Calculated properties

Zn2SSe in P3m1 | PBE+D3 | formation energy per atom -0.81 eV/atom
Mg3FeCoO6 in R-3c | PBE+U | formation energy per atom -2.15 eV/atom
tetragonal Ba₂SnZrO₆ in P4/mmm | SevenNet-l3i5 (machine-learned potential) | formation energy per atom -2.73 eV/atom
LiMnPO4 in I-4 | PBE | formation energy per atom -2.14 eV/atom
L12 Ag3Au in Pm-3m | SevenNet-l3i5 (machine-learned potential) | formation energy per atom -0.04 eV/atom
GaInNAs in P3m1 | r²SCAN (remark: doubtful: it includes the strain energy of another functional's geometry) | formation energy per atom -0.23 eV/atom
hexagonal B₂NP in P6̄m2 | LDA (remark: doubtful: it includes the strain energy of another functional's geometry) | formation energy per atom 0.09 eV/atom
tetragonal PbHgS₂ in P4̄m2 | LDA | formation energy per atom -0.25 eV/atom
monoclinic W₃MoGe₂Si₆ in C2/m | PBEsol (remark: doubtful: it includes the strain energy of another functional's geometry) | formation energy per atom -0.36 eV/atom
tetragonal EuPdRuAs₂ in P4/nmm | MACE-MPA-0 (machine-learned potential) | formation energy per atom -0.74 eV/atom
orthorhombic FeCoPt₂ in Cmmm | PBEsol (remark: doubtful: it includes the strain energy of another functional's geometry) | formation energy per atom -0.14 eV/atom
rhombohedral Ga₆AlSb₇ in R3m | r²SCAN (remark: doubtful: it includes the strain energy of another functional's geometry) | formation energy per atom -0.23 eV/atom
monoclinic AgInBr₂I₂ in P2/m | MACE-MPA-0+D3(BJ) (machine-learned potential) | formation energy per atom -0.81 eV/atom
monoclinic W₂MoHfSi₅ in Cm | r²SCAN | formation energy per atom -0.21 eV/atom
tetragonal TlMnTaO₄ in P4₃22 | PBE+U | formation energy per atom -2.29 eV/atom
HfTa2NbC4 in Cm | PBEsol | formation energy per atom -0.78 eV/atom
CuPt-ordered Ga₂AsSb in R3m | PBE+D3(BJ) | formation energy per atom -0.17 eV/atom
rhombohedral Nb₂CTi in R3̄m | r²SCAN | formation energy per atom -0.39 eV/atom
SnSiGe2 in P-4m2 | vdW-DF-cx | formation energy per atom 0.07 eV/atom
tetragonal BeCo₃O₄ in I4̄2m | WC (remark: not the ground state) | formation energy per atom -1.19 eV/atom
tetragonal Mg₂LiPd₃In₂ in P4̄m2 | MACE-MPA-0 (machine-learned potential) | formation energy per atom -0.60 eV/atom
hexagonal YGaSn in P6̄2m | PBEsol | formation energy per atom -0.60 eV/atom
orthorhombic In₃As₂Sb in Imm2 | optB88-vdW | formation energy per atom -0.16 eV/atom
trigonal Mo₃VS₅Se₃ in P3m1 | PBE (remark: doubtful: it includes the strain energy of another functional's geometry) | formation energy per atom -0.79 eV/atom
hexagonal Nb₃VN₄ in P6̄m2 | PET-OMat-S (machine-learned potential) | formation energy per atom -1.12 eV/atom
rhombohedral WNbCSi in R3m | PBE | formation energy per atom -0.17 eV/atom
Al3Pt2 in R-3m | PBE | formation energy per atom -0.39 eV/atom; vs experiment: Al3Pt2 (P-3m1): formation enthalpy -475 kJ/mol (quoted from the de Boer and Pretorius compilations)
orthorhombic Au₂PbPBi in Amm2 | PBEsol | formation energy per atom 0.31 eV/atom
orthorhombic SbTaN₂O in Fmmm | optB88-vdW | formation energy per atom -1.09 eV/atom
monoclinic WSiC₂ in Pm | r²SCAN (remark: doubtful: it includes the strain energy of another functional's geometry) | formation energy per atom 0.24 eV/atom
orthorhombic Hf₃ZrC₃P in Pmmm | r²SCAN | formation energy per atom -1.10 eV/atom
cubic MoOs₂Al in Fm3̄m | LDA | formation energy per atom -0.12 eV/atom